Hg2FI [I4mm]
functional: DFT-PBEsol
cell volume per atom: 29.0 Å³/atom

Ga6AlSb7 [Imm2]
functional: DFT (r2SCAN)
cell length a: 4.347 angstrom
unit-cell parameter b: 30.40 angstrom
cell length c: 6.134 angstrom
crystallographic density Dx: 5.316 g/cc
nearest-neighbor distance averaged over all atoms: 2.657 angstrom
minimum first-shell coordination distance d_min of Sb: 2.654 angstrom

NaAg2MnF6 [P21/c]
functional: DFT (r2SCAN)
magnetic moment per atom: 0.40 μB/atom

germanium telluride [F-43m]
functional: DFT (LDA)
cell volume per atom: 35.2 Å³/atom
lab value: GeTe (Fm-3m): volume = 27.27 Å³/atom (diffraction)

ordered Si1.5Ge0.5C [P3m1]
functional: DFT (LDA)
mean density of states in a window of roughly ±0.2 eV centred on EF: 0.225 states/eV per atom

AlCu [Pm-3m]
functional: DFT-PBE
formation enthalpy: -0.15 eV per atom
lab value: AlCu (C2/m): formation enthalpy = -9.8 kcal/mol (298 K)

ordered W0.75Mo0.25O3 [Amm2]
functional: PBE0@PBE
calculated direct gap Eg,dir: 2.611 eV

Mn3Co3Pt2 [P4mm], -2.4% uniaxial strain along [110]
functional: DFT-PBE
remark: not the ground state
mean density of states in a window of roughly ±0.2 eV centred on EF: 0.963 states/eV per atom
spin polarization near EF: -29.05 %
maximum local spin moment: 3.424 μ_B
E_strain: 5.221 meV/atom
uniaxial stress (tension positive): -5.622 GPa

ZrSSe [P3m1], on the lattice of SnSSe
functional: PBE+D3(BJ)
Voigt–Reuss–Hill shear modulus: 23.62 GPa
polycrystalline Young's modulus (Hill): 56.46 GPa
C11: 111.1 GPa
C12: 19.51 GPa
C13: 6.27 GPa

ZrCoAs [F-43m]
functional: hybrid DFT (HSE06)
calculated band gap: 1.88 eV

Ti3N2O3 [Cmc21]
functional: DFT (LDA)
directionally averaged hole effective mass (harmonic mean): 1.394 m0

ordered CdS0.2Se0.8 [R3m]
functional: DFT-PBEsol
conduction-band effective mass: 0.06 m0